Sc2ZrO5 (Pnma)
functional: HSE06
computed bandgap: 4.4 eV

Mg2Rh3Al (Cmmm)
functional: r²SCAN
computed bandgap: 0.0 eV

Ba4Sr2Lu3Bi3O18 (Cm)
functional: DD-r2SCANH with spin-orbit coupling
computed bandgap: 4.2 eV

AgZn2GaS4 (I-42m)
functional: DD-r2SCANH with spin-orbit coupling
computed bandgap: 3.2 eV

In3GeO6 (Cmc21)
functional: r²SCAN
computed bandgap: 0.0 eV

MgZn3Te4 (I-42m)
functional: r2SCANh
computed bandgap: 2.5 eV
observed: MgZn3Te4 (alloy, F-43m): band gap 2.4 eV (UV-vis-NIR transmittance)

Li3ScBi2 (P-3m1)
functional: r²SCAN
computed bandgap: 0.0 eV

Sr4IrO6 (R-3c)
functional: HSE06
computed bandgap: 1.4 eV